{"compound": "NbBO4", "space_group": "#141", "method": "DD-r2SCANH with spin-orbit coupling", "calculated bandgap [eV]": 4.72}
{"compound": "zircon-type LuVO4", "space_group": "I41/amd", "method": "HSE06 with spin-orbit coupling", "calculated bandgap [eV]": 4.48, "lab value": "optical gap = 3.76 eV (at an unstated temperature, by optical absorption, on a single crystal)"}
{"compound": "Cd4MnTe5", "space_group": "#82", "method": "HSE06", "calculated bandgap [eV]": 1.93, "lab value": "Cd4MnTe5 (alloy, F-43m): band gap = 1.72 eV (UV-visible-NIR absorption edge)"}
{"compound": "MgCd2ZnTe4", "space_group": "#82", "method": "HSEsol", "calculated bandgap [eV]": 2.07}
{"compound": "LuAsSe", "space_group": "#62", "method": "HSE06", "calculated bandgap [eV]": 0.00}
{"compound": "Sr2BeP2", "space_group": "#36", "method": "HSE06", "calculated bandgap [eV]": 0.28}
{"compound": "Li3ScO3", "space_group": "#148", "method": "an optimally tuned hybrid", "calculated bandgap [eV]": 7.77}
{"compound": "HfGe2Te4", "space_group": "#166", "method": "r2SCAN+rVV10", "calculated bandgap [eV]": 0.00}
{"compound": "zirconium(IV) sulfide", "space_group": "#166", "method": "r2SCAN+rVV10", "calculated bandgap [eV]": 1.23, "lab value": "ZrS2 (P-3m1): band gap = 1.82 eV"}
{"compound": "Y2SnTe", "space_group": "I41/amd", "method": "HSE06", "calculated bandgap [eV]": 0.00}
{"compound": "Cr3RhN", "space_group": "#221", "method": "r2SCAN", "calculated bandgap [eV]": 0.00}
{"compound": "ReAlGe", "space_group": "#107", "method": "r2SCANh", "calculated bandgap [eV]": 0.66}